DFT results

rVV10 predicts that InAl5N5As (P3m1) has a density of 4.117 g/cm³, a mean distance to the nearest neighbour of 1.954 Å, a lattice constant a of 3.276 Å, a lattice constant c of 17.12 Å and a mean distance from the In site to its 3 nearest neighbours of 2.122 Å.

DFT (PBEsol) gives Sn<sub>3</sub>ZrS<sub>6</sub>Se<sub>2</sub> (Cm) a density of 4.620 g/cm³, a mean distance to the nearest neighbour of 2.560 Å, a lattice constant a of 12.76 Å, a lattice constant b of 7.488 Å, a lattice constant c of 7.327 Å and a β of the conventional cell of 125.0 °.

DFT (PBEsol) gives LaCo2As2 (I4/mmm) a density of 8.091 g/cm³, a mean distance to the nearest neighbour of 2.495 Å, a lattice constant a of 4.028 Å, a lattice constant c of 10.29 Å and a mean distance from the La site to its 22 nearest neighbours of 3.416 Å. In the lab, it shows a = 4.044, c = 10.52 Å (298 K, diffraction).

DFT (PBEsol) gives NbTaNa<sub>2</sub>O<sub>6</sub> (Pmm2) a density of 5.600 g/cm³, a mean distance to the nearest neighbour of 2.063 Å, a lattice constant a of 3.933 Å, a lattice constant b of 7.866 Å, a lattice constant c of 3.986 Å and a mean distance from the Na site to its 12 nearest neighbours of 2.801 Å.

DFT (PBE) predicts that AlGaInN<sub>3</sub> (P3m1) has a density of 5.498 g/cm³, a mean distance to the nearest neighbour of 1.967 Å, a lattice constant a of 3.292 Å, a lattice constant c of 8.160 Å and a mean distance from the N site to its 4 nearest neighbours of 2.027 Å.

DFT (PBEsol) predicts that PbGe<sub>3</sub>Se<sub>4</sub> (Cm) has a density of 6.481 g/cm³, a mean distance to the nearest neighbour of 2.693 Å, a lattice constant a of 11.52 Å, a lattice constant b of 8.071 Å, a lattice constant c of 4.083 Å and a β of the conventional cell of 91.13 °.

DFT (PBE) gives LuScBi<sub>2</sub>O<sub>6</sub> (P3m1) a density of 8.681 g/cm³, a mean distance to the nearest neighbour of 2.270 Å, a lattice constant a of 3.672 Å, a lattice constant c of 12.02 Å and a mean distance from the Bi site to its first shell of neighbours of 2.455 Å.

r2SCAN+rVV10 gives Pb2OF2 (C2/m) a density of 7.991 g/cm³, a mean distance to the nearest neighbour of 2.229 Å, a lattice constant a of 9.178 Å, a lattice constant b of 7.881 Å, a lattice constant c of 5.424 Å and a β of the conventional cell of 97.10 °. As measured, Pb2OF2 (phase not stated) has a density of 8.16 g/cm³ (tetragonal).

DFT (PBEsol) gives VSc<sub>6</sub>Te<sub>2</sub> (P-62m) a density of 4.859 g/cm³, a mean distance to the nearest neighbour of 2.827 Å, a lattice constant a of 7.585 Å, a lattice constant c of 3.950 Å and a mean distance from the V site to its 6 nearest neighbours of 2.658 Å.

DFT (PBEsol) predicts that Ta<sub>2</sub>W (Fmmm) has a density of 17.86 g/cm³, a mean distance to the nearest neighbour of 2.753 Å, a lattice constant a of 3.220 Å, a lattice constant b of 4.619 Å, a lattice constant c of 13.65 Å and a mean distance from the Ta site to its 8 nearest neighbours of 2.810 Å.

r2SCAN meta-GGA predicts that cadmium phosphide (Ia-3) has a density of 5.589 g/cm³, a mean distance to the nearest neighbour of 2.559 Å, a lattice constant a of 12.38 Å and a mean distance from the Cd site to its 4 nearest neighbours of 2.683 Å. In experiments on Cd3P2 (P42/nmc), the density is 5.6 g/cm³ (300 K, X-ray).

DFT (PBEsol) predicts that CuCoAl2 (Fm-3m) has a density of 6.052 g/cm³, a mean distance to the nearest neighbour of 2.505 Å, a lattice constant a of 5.786 Å and a mean distance from the Cu site to its 8 nearest neighbours of 2.505 Å.